First-principles data

Li2MgSnS4 (Pc, No. 7) / DFT (PBEsol) / average volume per atom: 22.1 Å³ per atom
gamma-GaSe (R3m), +1.5% uniaxial strain along [11-20] / optB88-vdW / theoretical lowest direct band-gap energy E_dir: 0.812 eV [experimental value: unstrained GaSe (R3m): band gap 2.1 eV (Photoluminescence)]
TiMo3S6Te2 (P3m1), -1.6% biaxial strain in the (0001) plane / r2SCAN+D3(BJ) / a-axis length: 3.244 Å / c: 25.36 Å / density ρ: 5.628 g cm⁻³ / avg. NN distance r_NN: 2.454 Å / min. Te–1NN distance: 2.697 Å / maximum distance from Te to its first-shell neighbors: 2.701 Å
Y2MnCu4As3 (P-4m2) / HSE06 hybrid DFT / theoretical E_g: 0.00 eV
La2NiLiSi4 (Amm2, No. 38) / DFT (PBEsol) / E_form: -0.73 eV/atom
GeSe2 (I-42d, No. 122), pressurized to 8 GPa / r2SCAN meta-GGA / m_e*: 0.35 m0
TiNi4Al5 (P4/mmm, No. 123) / SevenNet-0 (machine-learned potential) / elastic constant C44: 63.81 GPa / Poisson's ratio (Voigt–Reuss–Hill average): 0.397 / polycrystalline longitudinal elastic wave velocity v_l: 6.320 km/s / aggregate shear-wave velocity V_S: 2.614 km/s / Θ_D (elastic): 375.7 K
CeRuSbO (P4/nmm) / rev-vdW-DF2 / theoretical E_g: 0.00 eV
RbPH (P1, No. 1) / SCAN / E_form: -0.41 eV/atom
BaCa2Hg4 (Immm, No. 71) / HSE06 hybrid DFT / average volume per atom: 30.8 Å³ per atom
Pt3Se (Cmcm, No. 63), pressurized to 4 GPa / DFT (PBEsol) / theoretical E_g: 0.00 eV
ScTa2Ga4 (I4/mmm, No. 139) / r2SCAN meta-GGA / bulk modulus: 138 GPa
UWN4 (P4/mmm), +1.5% biaxial strain in the (001) plane, other dimensions held / r2SCAN meta-GGA / avg. NN distance r_NN: 2.197 Å / min. N–1NN distance: 2.185 Å / maximum distance from N to its first-shell neighbors: 2.661 Å
La4Pd5In (P4/mmm, No. 123) / r2SCAN meta-GGA / bulk modulus: 78 GPa
In3AlN3As (Pm, No. 6), (100) biaxial strain, ε = -2.4% / DFT (PBEsol) (remark: doubtful: the k-mesh, or the interpolation on it, may be too coarse) / average volume per atom: 16.3 Å³ per atom
FeCoMn (Pnma, No. 62), uniaxial strain ∥ [010]: +2% / r2SCAN meta-GGA / theoretical E_g: 0.00 eV
SrHfO3 (Cmcm, No. 63), uniaxial strain ∥ [100]: +2% / HSE06 hybrid DFT / average volume per atom: 21.2 Å³ per atom
Ni3Cu2Co2 (C2/m) / MACE-MPA-0 (machine-learned potential) / E_form: 0.05 eV/atom
Y2Pt4In3 (P-3m1, No. 164) / PET-OMat-S (machine-learned potential) / E_form: -0.78 eV/atom
ordered NbAs0.5P0.5 (Cm, No. 8), uniaxial strain ∥ [001]: -1.5% / DFT (PBEsol) / density of electronic states g(E) within roughly 0.4 eV on either side of the Fermi level: 0.273 states/eV per atom / strain energy: 2.672 meV atom⁻¹ / uniaxial stress (tension positive): -3.426 GPa
FeCoPd4Ni5 (Cm, No. 8), (001) biaxial strain, ε = +1.5% / SevenNet-0 (machine-learned potential) / average volume per atom: 12.8 Å³ per atom
C4H16Cl4FeN2 (P21/c), at 0.5 GPa / r2SCAN+D3(BJ) / average volume per atom: 10.7 Å³ per atom [experimental value: C4H16Cl4FeN2 (P21/c) at ambient pressure: volume 11.92 Å³/atom (173 K, diffraction)]
rock-salt TlCl (Fm-3m), -2% biaxial strain in the (110) plane / DFT (PBEsol) / lowest optical phonon frequency at Γ (imaginary shown as negative): 75.18 cm⁻¹ / direction-averaged optical dielectric constant: 4.775 / zero-frequency electronic refractive index (directional average): 2.185 [experimental value: unstrained TlCl (Pm-3m): electronic permittivity 5.1 (square of refractive index), refractive index 2.25 (printed as n_e)]
AlSCl (R3m) / r2SCAN+D3(BJ) / theoretical lowest direct band-gap energy E_dir: 4.501 eV